First-principles data

Calculations on Al1 Cu4 (#166) with PBEsol yield a lattice constant a of 2.620 Å, a lattice constant c of 30.57 Å, a density of 7.709 g/cm³, a mean distance to the nearest neighbour of 2.526 Å and a shortest distance between two atoms of 2.510 Å.

Calculations on neutral V_Se in ordered PbS0.5Se0.5 (#166) (28-atom cell, from the pure elements) with PBE (remark: doubtful) yield a defect formation energy of 2.22 eV.

Calculations on the (100) surface of WSnO4 (Cmmm) (3.4 Å film) with PBEsol yield a work function of 7.05 eV.

Calculations on a sheet of BiSb3Te6 (Cm) (2 layers) with r2SCAN+D4 yield an electron affinity of 4.22 eV.

Experiment gives SbI3Cl8 (P-1) a = 7.09 Å (single crystal, single-crystal X-ray diffraction, on the paper's own axes). With PBE+D3(BJ), we obtain for SbI3Cl8 (P-1) a lattice constant a of 7.093 Å, a lattice constant b of 7.114 Å and a lattice constant c of 7.687 Å.

With PBEsol, we obtain for the (010) facet of Ge1 Si1 Sn1 (#8) (8.4 Å film, hydrogen-capped) (remark: doubtful: it includes the strain energy of another functional's geometry) a surface energy relative to the bulk and H2 molecules of 0.285 J/m².

Calculations on ordered NiGe0.5Si0.5 (#25) with PBE yield a lattice constant a of 2.568 Å, a lattice constant b of 3.598 Å and a lattice constant c of 5.970 Å.

As measured, undoped AlN (hexagonal, P63mc) has a band gap of 5.9 eV (293 K). With PBE+D3(BJ), we obtain for a neutral N interstitial in wurtzite AlN (P63mc) (36-atom cell) a calculated widest gap near the Fermi level of 1.923 eV and a calculated gap between filled and empty levels of 0.390 eV.